DFT results

| Formula | Space group | Method | Volume [Å³ per atom] | experiment |
|---|---|---|---|---|
| valentinite (Sb₂O₃) | - | DFT (r2SCAN) | 17.1 | volume = 16.50 Å³/atom (diffraction) |
| Pt₄₂Ni₅Ca | P-3m1, no. 164 | DFT (r2SCAN) | 15.1 | - |